Computed values

## Gd1 Mn1 O3 (Pnma, #62)
r2SCAN+D4 results
lattice constant a: 5.813 Å
lattice constant b: 7.440 Å
lattice constant c: 5.317 Å
measured: a = 5.866, b = 7.431, c = 5.318 Å (diffraction, on the paper's own axes)

## EuIrGe3 (I4mm)
BLYP results
spin moment of Eu: 6.76 μB

## B2 LaMg
PBE+D3 results
energy of formation: -0.10 eV/atom
measured: formation enthalpy -17.991 kJ/mol (298 K)

## zinc-blende AlP
DFT (PBEsol) results
remark: without LO-TO splitting
top optical phonon: 434 cm-1
measured: zone-centre TO phonon 54.6 meV (300 K)

## akimotoite (MgSiO3) (R-3)
revTPSS results
lattice constant a: 4.756 Å
lattice constant c: 13.618 Å
measured: a = 4.728, c = 13.559 Å (ilmenite type)

## KNbO3 (Pm-3m)
vdW-DF3-opt2 results
volume: 12.8 Å³/atom
measured: KNbO3 (P4mm): volume 12.98 Å³/atom (diffraction)

## T′-Nd2CuO4
MS2 results
remark: in its own antiferromagnetic order; 4f moments left out
net moment: 0.00 μB/atom

## rock-salt BaSe (Fm-3m)
rVV10 results
isotropic shear modulus: 22.2 GPa
isotropic Young's modulus: 56.0 GPa
isotropic Poisson's ratio: 0.259
elastic constant C11: 90.4 GPa
elastic constant C12: 13.0 GPa
elastic constant C13: 13.0 GPa

## rock-salt SrSe (Fm-3m, #225)
SCAN results
volume: 30.4 Å³/atom
measured: volume 30.23 Å³/atom (diffraction)

## monoclinic HfO2
r2SCANh results
calculated band gap: 5.49 eV
measured: band gap 5.7 eV (monoclinic)

## Mn2Al3Si3O11(OH)3 (P21/m)
HSE06+D3 results
remark: D3 may have made this false; near a switch in D3
isotropic shear modulus: 88.1 GPa
isotropic Young's modulus: 221 GPa
isotropic Poisson's ratio: 0.256
elastic constant C11: 244 GPa
elastic constant C12: 98.1 GPa
elastic constant C13: 89.1 GPa

## zircon-type YbVO4
vdW-DF3-opt2 results
energy of formation: -2.91 eV/atom